First-principles data

rhombohedral InScZnO₄ (space group #160)
functional: LDA
mean atomic volume: 12.2 A^3/atom

CoO (space group R3m)
functional: rigid-ion Morse (force field)
remark: doubtful
mean atomic volume: 12.0 A^3/atom
expt.: CoO (Fm-3m): volume 9.68 Å³/atom (diffraction)